Simulation summary

With vdW-DF, we obtain for Pd2AuTe6 in P-31m (remark: doubtful: it includes the strain energy of another functional's geometry) a formation energy per atom of -0.05 eV per atom.
Calculations on GaBN2 in P-4m2 (+2% uniaxial strain along [110], other dimensions held) with vdW-DF2 (remark: doubtful: the result may have an error that comes from the set-up or the analysis) yield a harmonic mean of the directional hole effective masses of 0.594 m₀.
With HSE, we obtain for MgPb4Zn2Te7 in Imm2 (on the lattice of MgCd4Zn2Te7) a calculated minimum direct band gap of 0.772 eV.
Calculations on MnPtNi4 in C2/m with MACE-MPA-0 (machine-learned potential) yield a softest optical mode frequency at q = 0 (negative if unstable) of 118.1 1/cm.
With HSE, we obtain for MgY3Al2 in P4/mmm a mean density of states in a window of roughly ±0.2 eV centred on E_F of 0.434 states/eV per atom, a Voigt–Reuss–Hill shear modulus of 40.57 GPa, a Hill-averaged Young's modulus of 98.77 GPa, a c11 of 84.71 GPa, a c12 of 42.59 GPa and a c13 of 46.47 GPa.
With GGA-PBEsol, we obtain for SrCu in Pm-3m a compression modulus of 34 GPa.
With GGA-PBEsol, we obtain for MgZnS2 in P-4m2 (+0.75% biaxial strain in the (001) plane) a (001) out-of-plane strain of -0.968 %.
Calculations on Rb2FeF5 in P4/mmm with GGA-PBEsol yield a volume of 18.9 Å3/atom. Measurements on Rb2FeF5 (Pnma) find a volume of 16.48 Å³/atom (diffraction).
Calculations on InAl2Sb3 in Imm2 (+2.25% shear strain between [010] and [100]) with PBE0@PBE yield a calculated E_gap of 1.95 eV.
Calculations on LaLuMn2Al6 in Fm-3m with GGA-PBEsol yield a compression modulus of 93 GPa.
With GGA-PBEsol, we obtain for lanthanum(III) oxide in P-3m1 (on the lattice of Pu2O3) a Voigt–Reuss–Hill shear modulus of 63.40 GPa, a Hill-averaged Young's modulus of 172.6 GPa, a c11 of 337.2 GPa, a c12 of 237.6 GPa and a c13 of 166.1 GPa.
With LAK, we obtain for wolframite-type nickel(II) tungstate (+1% biaxial strain in the (010) plane) a magnetization M of 0.33 μ_B/atom.